First-principles data

crystal, space group, functional, longitudinal sound velocity [km/s], transverse sound speed cT [km/s], Debye characteristic temperature [K], measured
1T-chromium ditelluride, -, rev-vdW-DF2, 3.16, 1.71, 190, -
BaFe2Se3, Pnma, PBEsol, 3.39, 1.86, 213, "Debye temperature = 205 K (orthorhombic, double chains of edge-sharing FeSe4 tetrahedra, single crystal, calorimetric, heat capacity)"
cubic barium nickel tungstate, Fm-3m, r²SCAN, 5.64, 3.14, 439, -
cubic LaV2Al20, Fd-3m, AM05, 7.36, 4.40, 570, "Debye temperature = 525 K (CeCr2Al20-type cubic, ceramic, calorimetric, heat capacity)"